Computed values

r2SCAN run on Gd12Ga4O23 (space group Pm, no. 6) finished: shear modulus of elasticity = 59 GPa, modulus of elasticity in tension = 155 GPa
r2SCAN run on Th3MnSi5 (space group P-62m, no. 189) finished: shear modulus of elasticity = 42 GPa, modulus of elasticity in tension = 111 GPa
r2SCAN run on Pt2Te3 (space group R-3c, no. 167) finished: shear modulus of elasticity = 26 GPa, modulus of elasticity in tension = 72 GPa
r2SCAN+rVV10 run on GeAs2Se4 (space group P42/m, no. 84) finished: shear modulus of elasticity = 6 GPa, modulus of elasticity in tension = 16 GPa
r2SCAN run on Nb2O5 (space group P41212) finished: shear modulus of elasticity = 53 GPa, modulus of elasticity in tension = 143 GPa [experimental value: Nb2O5 (P2/m): shear modulus = 58.5 GPa (polycrystal, 295 K, sonic resonance); Nb2O5 (phase not stated): Young's modulus = 180 GPa (298 K)]
r2SCAN run on NaSrSnSe (space group F-43m, no. 216) finished: shear modulus of elasticity = 10 GPa, modulus of elasticity in tension = 27 GPa
r2SCAN+rVV10 run on MgCdBe2Te4 (space group Pc, no. 7) finished: shear modulus of elasticity = 23 GPa, modulus of elasticity in tension = 60 GPa
r2SCAN run on Zn7HfTaO4N5 (space group Cc, no. 9) finished: shear modulus of elasticity = 48 GPa, modulus of elasticity in tension = 129 GPa
r2SCAN+U run on GdYBi22Cu8O48 (space group P1, no. 1) finished: shear modulus of elasticity = 32 GPa, modulus of elasticity in tension = 81 GPa
r2SCAN+rVV10 run on Ba4AsTe2Br (space group I4/mmm, no. 139) finished: shear modulus of elasticity = 18 GPa, modulus of elasticity in tension = 44 GPa
r2SCAN+rVV10 run on Tl3CrSe3 (space group P21/m) finished: shear modulus of elasticity = 15 GPa, modulus of elasticity in tension = 38 GPa
r2SCAN+rVV10 run on BaHfAs2 (space group R-3m) finished: shear modulus of elasticity = 44 GPa, modulus of elasticity in tension = 110 GPa